DFT results

Task: estimate the rVV10 result for tetragonal iron(II) sulfide (remark: without LO-TO splitting).
Answer: ω$_{max}$(Γ) 390 cm^-1

Task: estimate the PBEsol result for monoclinic BiSb$_6$ (C2/m).
Answer: volume 29.2 Å³ per atom

Task: estimate the PBEsol result for trigonal P$_2$SrZn$_2$ (P-3m1) (+1.5% [11-20]/[0001] shear strain).
Answer: direction-averaged hole mass m$_h$ (harmonic mean) 0.209 m0, strain-induced change in total energy 0.489 meV/atom and stress in shear 0.529 GPa

In experiments on Bi2S3 (Pnma), the volume is 24.91 Å³/atom (diffraction).
Task: estimate the PBE result for orthorhombic bismuth sulfide.
Answer: volume 26.6 Å³ per atom

Q: What does GLLB-SC give for trigonal mercury sulfide (HgS) (P3$_2$21) (remark: doubtful)?
A: The direction-averaged hole mass m$_h$ (harmonic mean) is 1.724 m0.

Task: estimate the optB88-vdW result for monoclinic Au$_2$ClH$_2$P (Pm) (remark: doubtful).
Answer: direction-averaged hole mass m$_h$ (harmonic mean) 0.221 m0

Task: estimate the r2SCAN result for tetragonal AlGaMn$_2$Pb$_2$ (P4mm) (at the lattice parameters of Mn$_2$GaAlSn$_2$).
Answer: average nearest-neighbor distance ⟨d$_{NN}$⟩ 2.648 angstrom and mean distance between the lead site and the 9 closest atoms 2.936 angstrom

Task: estimate the PET-OMat-S (machine-learned potential) result for trigonal BGa$_5$P$_6$ (P3m1).
Answer: Hill-averaged shear modulus G$_H$ 51.97 GPa, VRH Young's modulus 129.0 GPa, C$_{11}$ 153.5 GPa, C$_{12}$ 49.38 GPa, C$_{13}$ 39.30 GPa and C$_{33}$ 186.6 GPa

Q: What does PW91 give for rhombohedral AlNb$_3$PtTa$_3$ (R3)?
A: The formation energy from the elements is -0.29 eV/atom.

Q: What does PBE give for cubic AuCdLu$_6$ (Pm-3) (at a pressure of 4 GPa)?
A: The density of states N(E) averaged over approximately E$_F$ ± 0.2 eV is 1.128 states/eV per atom.

Task: estimate the PBE result for In3N2As (I-4m2).
Answer: ρ 6.228 g cm⁻³, average nearest-neighbor distance ⟨d$_{NN}$⟩ 2.295 angstrom, lattice parameter a 3.831 angstrom, unit cell dimension c 16.25 angstrom and mean distance between the nitrogen site and the 4 closest atoms 2.237 angstrom

Task: estimate the PBE result for orthorhombic KOTeTi (Pmm2) ((010) biaxial strain, ε = -1%).
Answer: volume 27.3 Å³ per atom

Q: What does PBEsol give for hexagonal C$_6$Nb$_2$TaV$_3$ (P-6) (+1.2% [11-20]/[1-100] shear strain)?
A: The average nearest-neighbor distance ⟨d$_{NN}$⟩ is 2.038 angstrom, the minimum distance from Ta to its nearest neighbors is 2.224 angstrom and the longest Ta bond length in the first coordination shell is 2.226 angstrom.

Task: estimate the PBEsol result for cassiterite (tin dioxide) ((001) biaxial strain, ε = +3%).
Answer: strain-induced change in total energy 17.87 meV/atom and half-trace of the in-plane stress tensor (compression negative) 7.683 GPa

Q: What does PBE give for tetragonal Ir$_3$Mn$_3$Sn$_2$ (P4mm)?
A: The total magnetic moment per atom is 1.03 μB per atom.

Task: estimate the PBEsol result for rhombohedral HfO$_4$Sn (R-3m).
Answer: formation energy from the elements -2.58 eV/atom

Task: estimate the PBE result for Ti3Sb (Pm-3n) (-0.8% uniaxial strain along [001]).
Answer: density of states N(E) averaged over approximately E$_F$ ± 0.2 eV 1.699 states/eV per atom, strain-induced change in total energy 0.622 meV/atom and longitudinal stress in uniaxial tension (+) or compression (−) -1.260 GPa

Task: estimate the PET-OMAD-S (machine-learned potential) result for hexagonal P$_6$Ta$_5$ (P6$_3$/mcm).
Answer: volume 16.1 Å³ per atom

Q: What does PBE give for tetragonal Co$_2$Fe$_2$MnNi (P4/mmm)?
A: The density of states N(E) averaged over approximately E$_F$ ± 0.2 eV is 0.874 states/eV per atom, the spin polarisation near the Fermi level is -59.30 % and the highest spin magnetic moment among all atomic sites is 3.137 μB.

Q: What does r2SCAN give for Sn5Ge3O8 (Cm) (remark: doubtful: it includes the strain energy of another functional's geometry)?
A: The formation energy from the elements is -1.22 eV/atom.

Task: estimate the PBEsol result for RuNi3Ge2Si2 (Pm).
Answer: density of states N(E) averaged over approximately E$_F$ ± 0.2 eV 0.250 states/eV per atom

Task: estimate the MACE-MPA-0 (machine-learned potential) result for Sr2TiPbO6 (P4/mmm).
Answer: Hill-averaged shear modulus G$_H$ 73.83 GPa, VRH Young's modulus 186.5 GPa, C$_{11}$ 250.9 GPa, C$_{12}$ 70.74 GPa, C$_{13}$ 70.17 GPa and C$_{33}$ 254.8 GPa

Task: estimate the LAK result for rhombohedral Al$_2$AsP (R3m).
Answer: calculated energy gap 2.13 eV

Q: What does LDA give for rhombohedral BCSiV (R3m)?
A: The density of states N(E) averaged over approximately E$_F$ ± 0.2 eV is 0.450 states/eV per atom and the Fermi velocity averaged over the Fermi surface is 3.303 10⁵ m/s.